rSCAN gives Ga2 In2 O8 Si1 (space group C2/m) (remark: doubtful: it includes the strain energy of another functional's geometry) a ΔEf of -2.14 eV atom⁻¹.
PET-OMat-S (machine-learned potential) gives ordered Ta0.5Nb0.5As (space group Pmm2) a ΔEf of -0.59 eV atom⁻¹.
PET-OMat-S (machine-learned potential) gives Al2 C1 N1 Zr4 (space group P-3m1) a ΔEf of -0.91 eV atom⁻¹.
DFT (PBEsol) gives CuZn5O6 (space group P3m1) a ΔEf of -1.28 eV atom⁻¹.
PET-OMat-S (machine-learned potential) predicts that Au1 Cu1 Sn2 (space group Pmma) has a ΔEf of -0.10 eV atom⁻¹.
MACE-MPA-0+D3(BJ) (machine-learned potential) predicts that Al1 O3 Y1 (space group R-3c) has a ΔEf of -3.55 eV atom⁻¹. Experimentally, Al1 O3 Y1 (perovskite, Pnma) has a formation enthalpy of -3.7589 eV/atom (298 K).
DFT (PBE) gives Ag4 Si6 V3 (space group I4/mmm) a ΔEf of 0.11 eV atom⁻¹.
rev-vdW-DF2 predicts that PbHgS2 (space group R3m) has a ΔEf of -0.27 eV atom⁻¹.
DFT (PBE) predicts that Fe1 O6 Pb2 Ta1 (space group Pmm2) has a ΔEf of -1.77 eV atom⁻¹.
DFT (PBEsol) gives ordered Si0.5Sn0.5O2 (space group Cmmm) a ΔEf of -2.17 eV atom⁻¹.
DFT (r2SCAN) gives Cd2 Hf1 O4 (space group Pbam) a ΔEf of -2.30 eV atom⁻¹.
MS2 predicts that Mo1 Si3 V3 W2 (space group I4mm) (remark: doubtful: it includes the strain energy of another functional's geometry) has a ΔEf of -0.15 eV atom⁻¹.
PBE+U predicts that Ag2 Mn2 O6 Te1 (space group C2/m) has a ΔEf of -1.43 eV atom⁻¹.
rev-vdW-DF2 predicts that ZrPt2SnS8 (space group P2) has a ΔEf of -0.76 eV atom⁻¹.
PW91 predicts that O6 Pb2 Sb1 Ta1 (space group P4/mmm) (remark: doubtful: it includes the strain energy of another functional's geometry) has a ΔEf of -1.63 eV atom⁻¹.
PET-OMAD-S (machine-learned potential) gives LiAu2CuSe2 (space group P-6m2) a ΔEf of -0.09 eV atom⁻¹.
DFT (r2SCAN) gives Sn1 Te4 Zr1 (space group Cmmm) a ΔEf of -0.43 eV atom⁻¹.
DFT (PBE) predicts that PdFe (space group Pm-3m) (remark: not the ground state) has a ΔEf of 0.06 eV atom⁻¹.
PBE+D3(BJ) gives Rb3LiGe4 (space group Pnma) a ΔEf of -0.26 eV atom⁻¹.
AM05 predicts that Mg1 S3 Ti1 (space group P1) has a ΔEf of -1.23 eV atom⁻¹.
PBE+U predicts that Cr3 Cu1 La1 O8 (space group P3m1) has a ΔEf of -2.24 eV atom⁻¹.
DFT (PBEsol) predicts that Hf3 N5 V2 (space group R-3m) has a ΔEf of -1.63 eV atom⁻¹.
DFT (PBEsol) gives tetragonal SrZrO3 a ΔEf of -3.38 eV atom⁻¹. When SrZrO3 (orthorhombic perovskite, Pnma) is measured, the formation enthalpy is -1768 kJ/mol (powder, 298.15 K, emf third-law analysis combined with binary oxide data).
PBE+rVV10L gives ordered CoGe0.5Si0.5 (space group P2_1) (remark: doubtful: it includes the strain energy of another functional's geometry) a ΔEf of -0.42 eV atom⁻¹.